Relaxed structures from a DFT study of Fe on Pb's site in PbZrO3 (Pbam)

They can include metastable forms and reference structures, such as a clean host or a free molecule. Learned potentials proposed many of the starting structures, and made any amorphous part.

A periodic cell (FeO48Pb15Zr16, atomic moments summing to 2 μB), relaxed in r2SCAN with forces of up to 0.17 eV/Å left:
80
Lattice="-5.9157 0 8.2202 5.9157 0 8.2202 0 11.8259 0" pbc="T T T"
O -0.134 8.919 1.806
O 0.282 2.726 1.896
Zr 1.448 4.454 2.097
Zr -1.42 7.345 2.069
O -0.056 5.823 2.17
O -0.068 11.72 2.433
O -1.28 1.841 4.096
O 1.617 4.048 4.111
Pb 1.819 7.445 4.076
O -1.664 7.698 4.113
O 1.348 9.972 4.117
Pb -1.162 10.354 4.137
Pb 1.178 1.495 4.167
Pb -1.76 4.356 4.161
O -3.026 5.94 5.844
O -0.033 11.778 5.789
O -2.939 0.004 5.935
O 2.877 5.958 5.873
O -0.109 5.793 6.003
O 2.938 0.046 6.06
Zr 4.422 1.45 6.155
Zr -1.543 1.46 6.172
Zr 1.427 4.446 6.151
Zr -1.422 7.356 6.177
Zr -4.371 10.424 6.158
Zr 1.555 10.365 6.163
O 0.246 2.744 6.35
O -2.636 3.191 6.255
O 3.187 3.101 6.377
O -3.116 8.749 6.378
O 2.821 8.782 6.428
O -0.14 8.945 6.431
O -1.197 1.223 8.218
O 4.897 1.392 8.217
Pb 1.259 1.554 8.217
Fe -5.474 2.643 8.216
O -4.321 4.272 8.218
Pb -1.667 4.336 8.219
Pb 4.097 4.456 8.217
O 1.648 4.652 8.216
O -1.759 7.03 8.217
O 4.17 7.128 8.217
Pb 1.785 7.494 8.221
Pb -4.199 7.673 8.221
Pb 4.783 10.165 8.223
Pb -1.174 10.251 8.218
O -4.641 10.452 8.217
O 1.174 10.692 8.216
O 2.828 8.79 10
O -0.134 8.94 10
O 0.25 2.742 10.084
O 3.19 3.105 10.059
O -3.109 8.756 10.052
O -2.632 3.196 10.178
Zr 4.422 1.45 10.278
Zr -1.542 1.461 10.264
Zr 1.427 4.447 10.283
Zr -1.423 7.357 10.258
Zr -4.369 10.425 10.277
Zr 1.555 10.365 10.272
O 2.935 0.05 10.37
O -0.115 5.787 10.427
O -2.943 0.01 10.503
O -3.031 5.945 10.589
O 2.871 5.964 10.556
O -0.036 11.778 10.646
Pb 1.176 1.495 12.267
O -1.28 1.843 12.339
O 1.616 4.05 12.323
Pb -1.759 4.36 12.274
O -1.663 7.697 12.321
O 1.349 9.972 12.317
Pb -1.161 10.354 12.302
Pb 1.818 7.446 12.372
O -0.065 11.723 13.997
Zr 1.448 4.454 14.338
O -0.05 5.829 14.264
Zr -1.419 7.346 14.368
O 0.28 2.729 14.538
O -0.138 8.923 14.625

A periodic cell (FeO48Pb15Zr16, atomic moments summing to 3.9 μB), relaxed in r2SCAN with forces of up to 0.24 eV/Å left:
80
Lattice="-5.9157 0 8.2202 5.9157 0 8.2202 0 11.8259 0" pbc="T T T"
O -0.13 8.911 1.79
O 0.312 2.714 1.889
Zr 1.459 4.479 2.114
Zr -1.428 7.346 2.071
O -0.069 5.816 2.184
O -0.073 11.721 2.431
Pb 1.174 1.507 4.13
O -1.28 1.846 4.096
O 1.61 4.054 4.117
Pb -1.766 4.353 4.139
Pb 1.823 7.441 4.076
O -1.655 7.709 4.117
O 1.34 9.961 4.116
Pb -1.164 10.368 4.14
O -0.041 11.774 5.792
O -2.942 0.012 5.933
O -3.022 5.945 5.854
O 2.878 5.96 5.851
O 2.925 0.043 6.013
O -0.096 5.81 6.022
Zr 4.398 1.434 6.15
Zr -1.533 1.468 6.171
Zr 1.428 4.451 6.158
Zr -1.42 7.361 6.178
Zr -4.372 10.43 6.154
Zr 1.544 10.366 6.16
O 3.205 3.114 6.346
O -2.645 3.182 6.253
O 0.257 2.748 6.353
O -3.12 8.761 6.368
O 2.82 8.781 6.434
O -0.138 8.947 6.433
O -1.19 1.21 8.218
O 4.779 1.327 8.217
Pb 1.25 1.553 8.216
Fe -5.371 2.466 8.218
O -4.27 4.335 8.217
Pb -1.734 4.364 8.22
Pb 4.11 4.428 8.218
O 1.707 4.662 8.217
O -1.764 7.053 8.217
O 4.158 7.076 8.217
Pb 1.78 7.48 8.222
Pb -4.194 7.661 8.222
Pb 4.779 10.204 8.222
Pb -1.173 10.263 8.219
O -4.64 10.459 8.217
O 1.18 10.703 8.216
O 2.831 8.792 9.992
O -0.131 8.941 9.996
O 0.261 2.744 10.083
O 3.208 3.118 10.089
O -3.11 8.771 10.059
O -2.641 3.187 10.181
Zr 4.397 1.433 10.285
Zr -1.535 1.469 10.263
Zr 1.427 4.454 10.277
Zr -1.421 7.362 10.259
Zr -4.371 10.43 10.282
Zr 1.544 10.365 10.274
O 2.918 0.049 10.416
O -0.106 5.801 10.409
O -2.95 0.02 10.505
O -3.029 5.952 10.577
O 2.87 5.969 10.58
O -0.045 11.772 10.641
Pb 1.174 1.51 12.302
O -1.279 1.848 12.337
O 1.609 4.055 12.316
Pb -1.764 4.358 12.291
O -1.656 7.707 12.318
O 1.341 9.962 12.317
Pb -1.164 10.367 12.303
Pb 1.822 7.442 12.377
O -0.07 11.722 14
O -0.06 5.823 14.247
Zr 1.46 4.476 14.322
Zr -1.427 7.346 14.368
O 0.311 2.714 14.547
O -0.135 8.915 14.641

A periodic cell (FeO48Pb15Zr16, charge +2, atomic moments summing to 3.8 μB), relaxed in r2SCAN:
80
Lattice="-5.9157 0 8.2202 5.9157 0 8.2202 0 11.8259 0" pbc="T T T"
O -0.198 9.069 1.726
Zr -1.438 1.491 2.041
O 0.043 2.954 2.05
Zr 1.435 4.377 2.05
O 0.165 6.049 2.146
Zr -1.379 7.371 2.051
O -0.003 0.013 2.52
Pb 1.781 7.357 3.987
Pb -1.197 10.384 4.024
O -1.518 1.726 4.13
O 1.682 4.129 4.139
O -1.585 7.738 4.103
O 1.29 10.021 4.092
Pb 1.103 1.519 4.217
Pb -1.717 4.371 4.217
O -3.079 6.011 5.797
O 2.874 6.011 5.857
O -0.243 11.707 5.874
O 2.756 0.147 6.042
O -0.133 5.779 6.048
Zr 4.255 1.444 6.099
Zr 1.485 10.305 6.144
Zr -1.581 1.514 6.224
Zr -4.418 4.45 6.199
Zr 1.426 4.466 6.178
Zr -1.435 7.381 6.154
O 0.232 2.73 6.291
O -2.573 3.31 6.335
O -3.473 0.45 6.43
O 3.244 3.158 6.417
O -2.96 8.935 6.488
O -0.069 8.88 6.467
O 2.909 8.87 6.462
Fe -5.065 0.889 7.345
O 5.063 1.142 8.138
O -1.204 1.243 8.249
O -4.081 4.786 8.238
O 1.776 4.758 8.227
O -1.756 7.036 8.235
O 4.158 7.045 8.225
Pb 1.775 7.428 8.157
Pb 4.558 10.223 8.194
Pb -1.215 10.289 8.167
O 1.179 10.683 8.205
O -4.81 11.064 8.203
Pb 1.224 1.488 8.286
Pb -1.678 4.428 8.277
Pb 4.189 4.412 8.269
Pb -4.188 7.346 8.326
O 3.077 2.985 9.946
O 2.76 8.712 10.04
O 0.176 2.825 10.127
O -2.768 3.114 10.139
O -3.186 8.756 10.075
O -0.242 9.09 10.133
Zr 1.568 10.386 10.241
O 3.04 11.79 10.219
Zr -1.566 1.484 10.272
Zr 1.465 4.417 10.284
Zr -1.395 7.364 10.273
Zr -4.416 10.43 10.27
O 0.092 5.973 10.445
O -2.859 11.732 10.525
O 0.032 0.036 10.596
O 3.021 5.874 10.648
O -2.913 5.936 10.657
Pb -1.258 10.331 12.048
Pb 1.208 1.531 12.214
Pb 1.811 7.309 12.162
Pb -1.791 4.449 12.306
O -1.583 7.752 12.345
O 1.454 10.116 12.342
O -1.293 1.832 12.371
O 1.633 4.039 12.357
O -0.127 11.738 14.123
O -0.107 5.729 14.292
Zr 1.469 10.198 14.334
Zr -1.414 7.326 14.365
O 0.545 2.47 14.705
O -0.019 8.879 14.757

A periodic cell (FeO48Pb15Zr16, charge +4), relaxed in r2SCAN with forces of up to 0.35 eV/Å left:
80
Lattice="-5.9157 0 8.2202 5.9157 0 8.2202 0 11.8259 0" pbc="T T T"
O 0.023 8.869 1.604
O 0.221 2.668 1.705
O -0.168 5.715 1.95
Zr -1.383 7.383 2.063
Zr 1.492 10.312 2.293
O -0.048 11.676 2.436
O -1.212 1.833 4.085
O 1.16 4.171 4.084
O -1.725 7.662 4.087
Pb 1.777 7.229 4.196
O 1.551 9.815 4.157
Pb -1.41 10.464 4.216
Pb 1.188 1.424 4.251
Pb -1.349 4.353 4.27
O -0.012 11.759 5.737
O -3.152 6.032 5.934
O -2.89 11.711 5.88
O 2.785 6.045 5.996
O 2.937 11.813 5.955
Zr 4.361 1.407 6.089
O -2.724 3.146 6.093
Zr -4.365 4.428 6.095
O -0.229 5.702 6.064
Zr -1.588 1.466 6.206
Zr 1.554 4.365 6.157
Zr -1.452 7.369 6.177
Zr 1.488 10.32 6.224
O 0.182 2.732 6.337
O 3.108 3.029 6.261
O -0.088 8.887 6.389
O -3.028 8.89 6.645
O 2.998 8.901 6.605
O -4.182 1.143 8.217
O -1.224 1.156 8.219
O 4.939 1.396 8.216
Pb 1.204 1.544 8.214
Fe -5.285 2.259 8.218
O -4.575 3.944 8.217
Pb -1.146 4.597 8.222
O 1.365 4.595 8.218
Pb 4.489 4.709 8.215
O -1.629 6.987 8.218
O 4.174 7.026 8.218
Pb 1.78 7.362 8.223
Pb -4.218 7.514 8.218
Pb 4.423 10.105 8.22
Pb -1.364 10.18 8.216
O 1.244 10.724 8.216
O -3.024 8.894 9.792
O 2.999 8.905 9.823
O -0.077 8.876 10.038
O 0.194 2.722 10.098
Zr -1.588 1.469 10.231
O 3.117 3.04 10.176
Zr 1.486 10.32 10.211
Zr 4.361 1.406 10.345
O -2.716 3.156 10.338
Zr -4.366 4.431 10.339
Zr 1.555 4.366 10.278
Zr -1.453 7.371 10.259
O -0.239 5.692 10.366
O 2.773 6.057 10.436
O -3.157 6.038 10.503
O 2.931 11.819 10.459
O -2.897 11.723 10.569
O -0.018 11.754 10.701
Pb 1.188 1.427 12.176
Pb -1.352 4.363 12.172
Pb 1.776 7.231 12.25
Pb -1.422 10.471 12.227
O -1.207 1.841 12.35
O 1.157 4.173 12.349
O -1.719 7.658 12.347
O 1.564 9.816 12.276
O -0.049 11.673 13.993
Zr 1.492 10.311 14.141
Zr -1.381 7.385 14.373
O -0.162 5.719 14.486
O 0.217 2.671 14.733
O 0.025 8.868 14.832

A periodic cell (FeO48Pb15Zr16, charge +4, atomic moments summing to 1.9 μB), relaxed in r2SCAN with forces of up to 0.18 eV/Å left:
80
Lattice="-5.9157 0 8.2202 5.9157 0 8.2202 0 11.8259 0" pbc="T T T"
O 0.025 8.863 1.611
O 0.248 2.658 1.752
O -0.176 5.712 1.95
Zr -1.387 7.388 2.068
Zr 1.488 10.319 2.287
O -0.059 11.663 2.455
O -1.215 1.826 4.09
O 1.162 4.18 4.086
O -1.724 7.659 4.09
Pb -1.342 4.329 4.249
Pb 1.768 7.227 4.199
O 1.551 9.817 4.15
Pb -1.415 10.468 4.209
Pb 1.174 1.43 4.251
O -0.02 11.751 5.744
O -3.162 6.045 5.929
O -2.891 11.705 5.877
O 2.938 11.812 5.95
O 2.787 6.04 5.993
Zr 4.366 1.404 6.104
O -2.692 3.169 6.068
Zr -4.357 4.427 6.113
O -0.241 5.693 6.065
Zr -1.603 1.458 6.212
Zr 1.557 4.362 6.154
Zr -1.456 7.365 6.175
Zr 1.485 10.318 6.218
O 0.192 2.716 6.34
O 3.114 3.031 6.255
O -0.083 8.878 6.397
O 2.99 8.894 6.593
O -3.025 8.892 6.654
O -1.203 1.149 8.221
O -4.189 1.177 8.219
O 4.902 1.322 8.216
Pb 1.192 1.535 8.213
Fe -5.358 2.325 8.219
O -4.485 4.008 8.217
Pb -1.152 4.591 8.224
O 1.367 4.592 8.218
Pb 4.494 4.723 8.212
O -1.637 6.97 8.217
O 4.17 7.021 8.218
Pb 1.776 7.358 8.22
Pb -4.219 7.525 8.22
Pb 4.419 10.118 8.22
Pb -1.374 10.182 8.212
O 1.265 10.735 8.216
O -3.019 8.905 9.774
O 2.989 8.893 9.837
O -0.075 8.873 10.029
O 0.201 2.708 10.096
Zr -1.602 1.472 10.229
O 3.127 3.044 10.186
Zr 1.486 10.319 10.215
Zr 4.372 1.399 10.327
Zr -4.355 4.43 10.32
Zr 1.556 4.363 10.282
Zr -1.455 7.371 10.257
O -2.689 3.18 10.359
O -0.243 5.694 10.366
O 2.772 6.053 10.435
O -3.169 6.057 10.506
O 2.933 11.821 10.463
O -2.889 11.717 10.587
O -0.025 11.742 10.699
Pb 1.183 1.44 12.177
Pb -1.345 4.345 12.198
Pb 1.777 7.224 12.244
Pb -1.427 10.487 12.221
O -1.21 1.832 12.346
O 1.163 4.179 12.348
O -1.719 7.676 12.344
O 1.56 9.812 12.281
O -0.071 11.649 13.971
Zr 1.49 10.312 14.146
Zr -1.383 7.39 14.369
O -0.161 5.723 14.49
O 0.242 2.658 14.688
O 0.027 8.862 14.837

A periodic cell (FeO48Pb15Zr16, charge -2, atomic moments summing to 2.1 μB), relaxed in r2SCAN with forces of up to 0.23 eV/Å left:
80
Lattice="-5.9157 0 8.2202 5.9157 0 8.2202 0 11.8259 0" pbc="T T T"
O 0.274 2.709 1.897
O -0.14 8.937 1.861
O -0.03 5.836 2.093
Zr -1.407 7.349 2.062
O -0.066 11.718 2.432
O -1.33 1.798 4.125
O 1.624 4.074 4.066
Pb 1.82 7.391 4.073
O -1.642 7.714 4.102
O 1.344 9.964 4.106
Pb -1.168 10.397 4.086
Pb 1.17 1.535 4.191
Pb -1.825 4.341 4.207
O -3.005 5.943 5.764
O -0.049 11.752 5.806
O 2.93 0.025 5.918
O 2.872 5.967 5.871
O -0.103 5.798 6.005
O -2.932 11.807 5.993
Zr 1.45 4.45 6.134
Zr 1.558 10.387 6.137
Zr -1.548 1.452 6.179
Zr 4.441 1.453 6.195
O 0.275 2.709 6.243
Zr -1.426 7.364 6.153
Zr -4.374 10.407 6.169
O 3.177 3.092 6.347
O -2.65 3.182 6.307
Zr -4.465 4.42 6.266
O -3.122 8.732 6.365
O 2.806 8.774 6.408
O -0.128 8.922 6.455
O 4.582 1.022 8.216
O -1.135 1.238 8.218
Pb 1.275 1.676 8.216
Fe -5.723 2.501 8.217
Pb -1.586 4.441 8.219
Pb 4.204 4.438 8.22
O 1.466 4.451 8.217
O -3.88 4.91 8.216
O -1.747 7.037 8.217
O 4.205 7.251 8.217
Pb -4.164 7.521 8.225
Pb 1.801 7.544 8.226
Pb 4.756 10.216 8.228
Pb -1.121 10.27 8.22
O -4.692 10.489 8.217
O 1.229 10.662 8.216
O 2.819 8.788 10.021
O -0.115 8.911 9.973
O 3.183 3.099 10.088
O -2.643 3.192 10.124
O -3.107 8.746 10.06
Zr 4.441 1.451 10.239
O 0.279 2.706 10.188
Zr -4.465 4.42 10.168
Zr -1.549 1.454 10.258
Zr 1.447 4.454 10.301
Zr -1.429 7.367 10.284
Zr -4.372 10.407 10.269
Zr 1.556 10.389 10.298
O -0.12 5.784 10.421
O -2.941 11.82 10.445
O 2.92 0.035 10.513
O 2.862 5.977 10.551
O -0.054 11.75 10.629
O -3.015 5.953 10.67
Pb 1.169 1.534 12.242
Pb -1.819 4.35 12.227
O -1.33 1.804 12.309
O -1.64 7.713 12.332
O 1.345 9.96 12.327
O 1.622 4.077 12.366
Pb 1.821 7.391 12.382
Pb -1.17 10.398 12.36
O -0.055 11.728 13.992
O -0.018 5.848 14.338
Zr -1.406 7.351 14.377
O 0.271 2.713 14.537
O -0.151 8.948 14.567

A periodic cell (FeO48Pb15Zr16, charge -2, atomic moments summing to 3.7 μB), relaxed in r2SCAN:
80
Lattice="-5.9157 0 8.2202 5.9157 0 8.2202 0 11.8259 0" pbc="T T T"
O -0.12 8.936 1.859
O 0.271 2.727 2.043
Zr 1.438 4.444 2.069
Zr -1.393 7.368 2.087
O -0.01 5.873 2.239
O -0.084 11.696 2.397
O -1.423 1.749 4.082
O 1.696 4.075 4.143
Pb 1.821 7.401 4.077
O -1.641 7.737 4.125
O 1.355 9.978 4.116
Pb -1.158 10.402 4.098
Pb 1.202 1.6 4.168
Pb -1.75 4.34 4.242
O -2.992 5.935 5.795
O -0.067 11.726 5.84
O 2.885 5.985 5.864
O 2.953 0.019 6.031
O -0.081 5.799 5.999
O -2.935 11.817 6.021
O 0.266 2.682 6.076
Zr 4.439 1.446 6.193
Zr -1.531 1.455 6.154
O -2.645 3.192 6.233
Zr 1.478 4.451 6.201
Zr -1.406 7.357 6.17
Zr -4.367 10.421 6.153
Zr 1.56 10.385 6.158
O -3.115 8.738 6.381
O 2.828 8.778 6.428
O 3.13 3.057 6.464
O -0.113 8.909 6.463
O 4.799 1.204 8.216
O -1.18 1.412 8.217
Pb 1.254 1.725 8.22
Fe -5.51 2.736 8.218
O 0.938 4.157 8.216
Pb -1.605 4.376 8.219
O -4.242 4.485 8.217
Pb 4.079 4.505 8.22
O -1.755 7.053 8.217
O 4.288 7.215 8.218
Pb 1.851 7.532 8.218
Pb -4.173 7.641 8.225
Pb -1.116 10.242 8.224
Pb 4.788 10.216 8.224
O -4.657 10.431 8.217
O 1.215 10.621 8.215
O 3.133 3.06 9.972
O -3.098 8.753 10.044
O 2.839 8.787 10
O -0.104 8.899 9.967
Zr 4.437 1.445 10.241
O -2.637 3.201 10.2
Zr 1.478 4.455 10.23
Zr -1.531 1.454 10.281
Zr -1.409 7.357 10.267
Zr -4.366 10.421 10.284
Zr 1.559 10.383 10.277
O -2.947 0.005 10.418
O 2.943 0.026 10.394
O 0.275 2.675 10.352
O -0.094 5.786 10.429
O -3.004 5.946 10.632
O 2.88 5.991 10.578
O -0.077 11.719 10.586
Pb -1.749 4.34 12.188
Pb 1.204 1.605 12.264
O 1.692 4.074 12.289
O -1.643 7.732 12.312
O 1.355 9.98 12.316
Pb -1.157 10.399 12.348
O -1.418 1.759 12.351
Pb 1.82 7.405 12.381
O -0.077 11.702 14.032
O 0.005 5.885 14.195
O 0.271 2.729 14.392
Zr 1.441 4.441 14.366
Zr -1.39 7.367 14.352
O -0.131 8.946 14.569

A periodic cell (FeO48Pb15Zr16, charge -4), relaxed in r2SCAN with forces of up to 0.16 eV/Å left:
80
Lattice="-5.9157 0 8.2202 5.9157 0 8.2202 0 11.8259 0" pbc="T T T"
O 0.276 2.633 1.949
O -0.173 8.955 1.928
O -0.01 5.862 2.063
Zr -1.421 7.337 2.069
O -0.07 11.708 2.442
O 1.569 4.082 4.036
Pb 1.781 7.338 3.967
Pb -1.175 10.403 4.044
Pb 1.157 1.629 4.148
O -1.34 1.746 4.132
O -1.631 7.697 4.105
O 1.341 9.975 4.107
Pb -1.869 4.34 4.308
O -2.994 5.936 5.767
O 2.842 5.986 5.848
O -0.082 11.715 5.873
O -0.128 5.775 6.037
O -2.968 11.822 6.031
O 2.965 11.811 5.961
Zr 1.468 4.442 6.112
Zr 1.561 10.394 6.122
Zr -1.547 1.436 6.176
Zr 4.443 1.48 6.222
O 0.235 2.711 6.2
Zr -1.421 7.371 6.151
Zr -4.396 10.411 6.166
O 3.073 3.031 6.252
O -2.661 3.185 6.318
O -3.14 8.717 6.316
Zr -4.505 4.343 6.442
O 2.806 8.78 6.415
O -0.109 8.899 6.462
O 4.698 0.993 8.217
O -1.142 1.278 8.217
Pb 1.27 1.787 8.216
Fe -5.864 2.637 8.215
O 1.329 4.317 8.216
Pb 4.315 4.433 8.215
Pb -1.506 4.498 8.22
O -3.757 5.152 8.218
O -1.724 7.11 8.217
O 4.255 7.385 8.218
Pb -4.174 7.532 8.219
Pb 1.793 7.605 8.221
Pb 4.714 10.152 8.221
Pb -1.074 10.276 8.22
O -4.7 10.445 8.217
O 1.241 10.595 8.217
Zr -4.506 4.344 9.996
O 2.808 8.782 10.019
O -0.104 8.895 9.971
O -2.658 3.191 10.114
O -3.132 8.723 10.114
Zr 4.443 1.481 10.212
O 0.236 2.71 10.232
O 3.072 3.03 10.184
Zr -1.546 1.438 10.26
Zr 1.466 4.442 10.321
Zr -1.422 7.372 10.286
Zr -4.394 10.412 10.269
Zr 1.561 10.395 10.313
O -2.97 0.001 10.404
O -0.136 5.767 10.392
O 2.97 11.805 10.474
O 2.838 5.988 10.578
O -0.083 11.714 10.558
O -2.998 5.941 10.668
Pb -1.868 4.343 12.128
Pb 1.157 1.635 12.288
O -1.339 1.748 12.302
O -1.628 7.698 12.331
O 1.338 9.973 12.326
O 1.566 4.083 12.396
Pb -1.172 10.399 12.39
Pb 1.782 7.339 12.477
O -0.07 11.709 13.992
O -0.005 5.866 14.372
Zr -1.42 7.338 14.369
O 0.278 2.632 14.482
O -0.174 8.956 14.506

A periodic cell (FeO48Pb15Zr16, charge -4, atomic moments summing to 2.1 μB), relaxed in r2SCAN with forces of up to 0.17 eV/Å left:
80
Lattice="-5.9157 0 8.2202 5.9157 0 8.2202 0 11.8259 0" pbc="T T T"
O -0.157 8.961 1.926
O 0.275 2.65 1.987
O -0.012 5.86 2.105
Zr -1.397 7.351 2.084
O -0.073 11.707 2.437
Pb 1.805 7.321 4.002
Pb 1.174 1.622 4.123
O -1.408 1.73 4.108
O 1.632 4.075 4.064
O -1.602 7.724 4.116
O 1.345 9.985 4.112
Pb -1.159 10.398 4.069
Pb -1.855 4.356 4.292
O -2.974 5.939 5.763
O 2.865 5.992 5.841
O -0.088 11.715 5.873
O -2.969 0.008 6.046
O -0.082 5.794 6.044
O 2.955 11.82 5.984
O 0.256 2.694 6.121
Zr 1.492 4.433 6.14
Zr 1.559 10.387 6.133
Zr -1.539 1.438 6.159
Zr 4.436 1.45 6.212
Zr -1.407 7.367 6.154
Zr -4.382 10.407 6.166
O -2.641 3.205 6.31
O -3.115 8.736 6.336
O 3.133 3.062 6.384
Zr -4.492 4.363 6.429
O 2.819 8.78 6.426
O -0.105 8.911 6.46
O 4.68 0.974 8.215
O -1.137 1.353 8.217
Pb 1.252 1.752 8.214
Fe -5.746 2.602 8.219
O 1.118 4.205 8.213
Pb -1.5 4.477 8.215
Pb 4.221 4.467 8.226
O -3.814 5.169 8.218
O -1.713 7.128 8.218
O 4.294 7.31 8.217
Pb -4.165 7.539 8.221
Pb 1.865 7.536 8.21
Pb 4.733 10.198 8.219
Pb -1.084 10.262 8.219
O -4.71 10.468 8.217
O 1.233 10.625 8.216
Zr -4.491 4.367 10.011
O 2.822 8.778 10.004
O -0.103 8.906 9.976
O 3.133 3.057 10.062
O -2.633 3.212 10.123
O -3.109 8.743 10.099
Zr 4.435 1.446 10.221
Zr -1.536 1.438 10.273
O 0.262 2.694 10.305
Zr 1.498 4.439 10.281
Zr -1.408 7.366 10.28
Zr -4.38 10.408 10.268
Zr 1.559 10.381 10.3
O -2.974 0.017 10.394
O -0.086 5.789 10.387
O 2.958 11.813 10.441
O 2.862 5.997 10.631
O -0.09 11.714 10.558
O -2.982 5.947 10.667
Pb -1.847 4.355 12.134
Pb 1.179 1.636 12.306
O -1.403 1.746 12.324
O -1.613 7.716 12.323
O 1.343 9.987 12.321
O 1.627 4.072 12.365
Pb 1.794 7.306 12.447
Pb -1.156 10.398 12.369
O -0.074 11.708 13.996
O 0.006 5.874 14.32
O 0.278 2.648 14.448
Zr -1.392 7.349 14.355
O -0.163 8.967 14.508

A periodic cell (FeO48Pb15Zr16, charge -3, atomic moments summing to 1.3 μB), relaxed in r2SCAN with forces of up to 0.11 eV/Å left:
80
Lattice="-5.9157 0 8.2202 5.9157 0 8.2202 0 11.8259 0" pbc="T T T"
O 0.201 2.711 1.9
O -0.17 8.956 1.903
O -0.007 5.853 2.031
Zr -1.408 7.338 2.063
O -0.07 11.722 2.441
O 1.603 4.067 4.044
Pb 1.808 7.368 4
O -1.353 1.766 4.125
O -1.634 7.69 4.098
O 1.329 9.965 4.104
Pb -1.176 10.38 4.06
Pb 1.141 1.584 4.174
Pb -1.853 4.343 4.277
O -2.987 5.937 5.758
O -0.074 11.73 5.839
O 2.926 0.006 5.927
O 2.868 5.959 5.889
O -0.117 5.779 6.031
O -2.962 11.816 6.02
Zr 1.453 4.442 6.106
Zr 1.548 10.379 6.125
Zr -1.554 1.435 6.178
Zr 4.419 1.443 6.207
O 0.25 2.703 6.211
Zr -1.422 7.367 6.152
Zr -4.39 10.404 6.168
O 3.123 3.058 6.343
O -2.647 3.19 6.321
O -3.137 8.717 6.312
Zr -4.469 4.367 6.413
O 2.803 8.773 6.403
O -0.125 8.916 6.445
O 4.635 0.978 8.217
O -1.143 1.259 8.217
Pb 1.283 1.764 8.216
Fe -5.775 2.602 8.216
O 1.393 4.359 8.216
Pb 4.213 4.434 8.216
Pb -1.511 4.494 8.22
O -3.761 5.157 8.218
O -1.719 7.111 8.217
O 4.217 7.313 8.218
Pb -4.179 7.532 8.22
Pb 1.793 7.591 8.221
Pb 4.724 10.169 8.221
Pb -1.094 10.268 8.22
O -4.701 10.465 8.217
O 1.234 10.604 8.216
Zr -4.469 4.369 10.026
O 2.807 8.778 10.03
O -0.12 8.911 9.987
O 3.124 3.06 10.092
O -2.643 3.196 10.111
O -3.129 8.724 10.119
Zr 4.42 1.444 10.227
O 0.252 2.701 10.222
Zr -1.554 1.437 10.257
Zr 1.452 4.443 10.327
Zr -1.424 7.367 10.284
Zr -4.389 10.405 10.267
Zr 1.548 10.38 10.31
O -0.127 5.77 10.397
O -2.966 11.822 10.416
O 2.929 0.004 10.507
O 2.863 5.963 10.538
O -0.076 11.729 10.592
O -2.992 5.942 10.678
Pb -1.852 4.347 12.159
Pb 1.14 1.59 12.262
O -1.351 1.768 12.309
O -1.631 7.69 12.337
O 1.325 9.964 12.33
O 1.601 4.069 12.388
Pb 1.807 7.367 12.446
Pb -1.175 10.379 12.375
O -0.07 11.721 13.993
O -0.002 5.856 14.402
Zr -1.407 7.338 14.374
O 0.2 2.711 14.532
O -0.172 8.957 14.532

A periodic cell (FeO48Pb15Zr16, charge -3, atomic moments summing to 2.8 μB), relaxed in r2SCAN:
80
Lattice="-5.9157 0 8.2202 5.9157 0 8.2202 0 11.8259 0" pbc="T T T"
O -0.128 8.937 1.905
O 0.349 2.628 1.969
O -0.052 5.84 2.146
Zr -1.409 7.371 2.082
O -0.079 11.697 2.424
Pb 1.799 7.376 4.048
Pb 1.19 1.607 4.146
O -1.369 1.762 4.108
O 1.622 4.092 4.073
O -1.643 7.721 4.121
O 1.355 9.983 4.111
Pb -1.163 10.407 4.08
Pb -1.814 4.351 4.295
O -3.02 5.946 5.774
O 2.844 6.015 5.838
O -0.078 11.716 5.854
O -2.952 0.004 6.025
O 2.953 0.014 5.958
O -0.109 5.782 6.011
O 0.273 2.693 6.141
Zr 1.565 10.397 6.139
Zr -1.534 1.452 6.164
Zr 4.446 1.46 6.202
Zr 1.488 4.45 6.159
Zr -1.413 7.368 6.161
Zr -4.372 10.41 6.166
O -2.657 3.191 6.286
Zr -4.507 4.412 6.305
O 3.159 3.082 6.369
O -3.11 8.738 6.375
O 2.822 8.788 6.423
O -0.103 8.896 6.468
O 4.628 0.985 8.215
O -1.146 1.335 8.217
Pb 1.261 1.754 8.219
Fe -5.71 2.476 8.217
O 1.14 4.256 8.216
Pb -1.536 4.444 8.22
Pb 4.233 4.476 8.219
O -3.874 4.93 8.217
O -1.744 7.053 8.217
O 4.287 7.305 8.217
Pb -4.151 7.541 8.226
Pb 1.832 7.556 8.221
Pb 4.747 10.191 8.224
Pb -1.087 10.264 8.223
O -4.697 10.474 8.217
O 1.237 10.633 8.216
O 2.834 8.798 10.003
O -0.091 8.883 9.959
O 3.163 3.087 10.066
O -2.648 3.201 10.147
Zr -4.507 4.413 10.133
O -3.093 8.754 10.051
Zr 4.444 1.458 10.232
Zr -1.534 1.452 10.272
O 0.281 2.685 10.288
Zr 1.488 4.453 10.272
Zr -1.414 7.368 10.277
Zr -4.371 10.412 10.271
Zr 1.563 10.396 10.298
O -2.964 0.019 10.415
O -0.123 5.767 10.419
O 2.943 0.021 10.468
O 2.834 6.023 10.598
O -0.088 11.709 10.575
O -3.032 5.96 10.656
Pb -1.813 4.357 12.137
Pb 1.193 1.611 12.286
O -1.364 1.772 12.324
O -1.644 7.719 12.314
O 1.357 9.982 12.322
O 1.619 4.091 12.358
Pb 1.796 7.374 12.409
Pb -1.164 10.405 12.369
O -0.071 11.704 14.003
O -0.036 5.854 14.284
Zr -1.407 7.37 14.358
O 0.35 2.628 14.464
O -0.142 8.95 14.524
